Computed values

Crystal & Symmetry & System & experiment & Method & Remark & Result \\
\hline
La$_{2}$Y$_{2}$Ni$_{3}$O$_{10}$ & I4/mmm & - & - & PBE+U & - & largest spin moment on one atom 1.560 μB \\
VSSe & - & two-dimensional (2D) nanosheet & - & LDA & - & largest spin moment on one atom 0.205 μB \\
MnBi2Te4 & R-3m & -4.5% uniaxial strain along [11-20] & unstrained MnBi2Te4 (R-3m): ordered moment = 4.04 μB (for Mn, 10 K, neutron powder diffraction) & PBE+D3(BJ) & - & largest spin moment on one atom 4.142 μB; energy relative to the unstrained cell 10.68 meV/atom; uniaxial stress, positive in tension -2.515 GPa \\
HfVO4 & P-4m2 & - & - & HSE06 & - & largest spin moment on one atom 0.835 μB \\
Hf2TiVO8 & Pm & - & - & PBEsol & - & largest spin moment on one atom 0.909 μB \\
ErNbO4 & I-4m2 & +2% biaxial strain in the (001) plane & - & PBEsol+U & - & largest spin moment on one atom 2.954 μB \\
GdGa$_{2}$AlO$_{6}$ & Cm & - & - & PBEsol & - & largest spin moment on one atom 6.777 μB \\
spinel cadmium chromium selenide & Fd-3m & uniaxial ε_[111] = +2%, ε$_{⊥}$ = 0 & - & WC & - & largest spin moment on one atom 3.272 μB \\
SrCeAlO$_{4}$ & I4mm & - & - & PBE & - & largest spin moment on one atom 0.905 μB \\
AgTl2CoF6 & C2/m & - & - & PBE+U & - & largest spin moment on one atom 2.520 μB \\
LiFeC$_{2}$O$_{6}$ & R32 & - & - & LDA & - & largest spin moment on one atom 3.996 μB \\
corundum-type vanadium sesquioxide & - & - & ordered moment = 1.2 μB (for V) & r2SCAN+rVV10 & - & largest spin moment on one atom 1.881 μB \\
VMnFe4 & P-6m2 & +1.5% biaxial strain in the (0001) plane & - & rev-vdW-DF2 & doubtful & largest spin moment on one atom 2.923 μB \\
La$_{2}$NiSnO$_{6}$ & P4/mmm & - & - & LDA & doubtful & largest spin moment on one atom 0.518 μB \\
K$_{2}$CrI$_{6}$O$_{18}$ & P-1 & - & - & PBE+U & - & largest spin moment on one atom 2.150 μB \\
rutile manganese(II) fluoride & - & - & ordered moment = 5 μB (rutile, for Mn) & LDA & - & largest spin moment on one atom 4.440 μB \\